Simulation summary

Within PBE+rVV10L, HfCrTiN3 (Imm2) is found to have a magnetic moment of 0.34 μ_B/atom.
Bi3NiO6 (P31c) was studied in PBE+U, where its magnetic moment equals 0.30 μ_B/atom.
MnCoNi2 (Pmmm) (-1.2% uniaxial strain along [100]) was studied in WC, where its magnetic moment equals 0.00 μ_B/atom.
Li4Cr3NiO8 (R-3m) was studied in DFT-PBEsol (remark: not the ground state; doubtful), where its magnetic moment equals 0.62 μ_B/atom.
Within PBE+D2, an atomically thin sheet of MnTiCl6 (+2.4% biaxial strain in its plane) is found to have a magnetic moment of 0.62 μ_B/atom.
Within rSCAN, RuIrCo (P3m1) is found to have a magnetic moment of 0.00 μ_B/atom.
Within DFT (r2SCAN), Cu2Mn2AsSb (P4mm) (remark: not the ground state) is found to have a magnetic moment of 1.35 μ_B/atom.
L21 TmAu2In was studied in DFT-PBE, where its magnetic moment equals 0.34 μ_B/atom.
Within PBE+U, BiCr3F12 (Im-3m) is found to have a magnetic moment of 0.19 μ_B/atom.
Within DFT (r2SCAN), V3Sb2O8 (P21/c) is found to have a magnetic moment of 0.39 μ_B/atom.
Within DFT-PBEsol, Bi2MnGeTe5 (P3m1) is found to have a magnetic moment of 0.56 μ_B/atom.
Fe4Co3Ni (Cmmm) was studied in DFT-PBE, where its magnetic moment equals 2.12 μ_B/atom.
Cu4SbCo3O8 (R-3m) was studied in DFT (r2SCAN), where its magnetic moment equals 0.16 μ_B/atom.
pyrophanite (MnTiO3) (R-3) (-1.5% biaxial strain in the (0001) plane) was studied in PBE+U, where its magnetic moment equals 0.00 μ_B/atom.
Within hybrid DFT (HSE06), defect chalcopyrite MnGa2S4 (spins alternating (101) planes) is found to have a magnetic moment of 0.00 μ_B/atom.
Within LDA (VWN), MnSn2 (I4/mcm) (-1.5% biaxial strain in the (100) plane) is found to have a magnetic moment of 0.61 μ_B/atom.
Mn2FeCo9 (P4/mmm) was studied in WC, where its magnetic moment equals 1.64 μ_B/atom.
Within DFT-PBE, TaMn (Cmmm) is found to have a magnetic moment of 0.30 μ_B/atom.
Co3Fe2 (C2/m) was studied in DFT-PBEsol, where its magnetic moment equals 1.93 μ_B/atom.
Within DFT-PBE, cubic SrVO3 (Pm-3m) (+1% biaxial strain in the (111) plane) is found to have a magnetic moment of 0.00 μ_B/atom.
CoNiCu2 (Pmm2) (+2% uniaxial strain along [100], other dimensions held) was studied in DFT-PBE, where its magnetic moment equals 0.51 μ_B/atom.
Within PBE+U, Na3FeP2O8 (C2/c) is found to have a magnetic moment of 0.36 μ_B/atom. Experiment gives it a saturation moment per atom of 0.375 μB (powder, in a saturating field, 1.4 K, pulsed-field magnetisation to 50 T).
rhombohedral CrCl3 (R-3) (-1.5% uniaxial strain along [11-20]) was studied in vdW-DF-C09, where its magnetic moment equals 0.75 μ_B/atom. In experiments on unstrained CrCl3 (rhombohedral low-temperature phase, R-3), the saturation moment per atom is 0.75 μB (in a saturating field, 2 K, magnetization).
Within DFT-PBE, Ba2CaOsO6 (Fm-3m) (at 12 GPa) is found to have a magnetic moment of 0.18 μ_B/atom.
YBiCr2O6 (R3) was studied in BLYP, where its magnetic moment equals 0.60 μ_B/atom.
Within DFT-PBEsol, Ba2FeNbO6 (P4/mmm) (at 7.5 GPa) is found to have a magnetic moment of 0.30 μ_B/atom.
Within PBE+U, TlVGe2O6 (C2/c) is found to have a magnetic moment of 0.20 μ_B/atom.
KSrNiO3 (Cmce) was studied in DFT (r2SCAN), where its magnetic moment equals 0.00 μ_B/atom.
Within PBE+U, Li2ReNi3O8 (R-3m) is found to have a magnetic moment of 0.36 μ_B/atom.
Y3CrO6 (Cmc21) was studied in PBE+U, where its magnetic moment equals 0.30 μ_B/atom.
Fe2CoNi (P4/mmm) (+3% shear strain between [001] and [100]) was studied in DFT-PBEsol, where its magnetic moment equals 1.94 μ_B/atom.
Within AM05, CaFe2O4 (I41/amd) is found to have a magnetic moment of 0.00 μ_B/atom.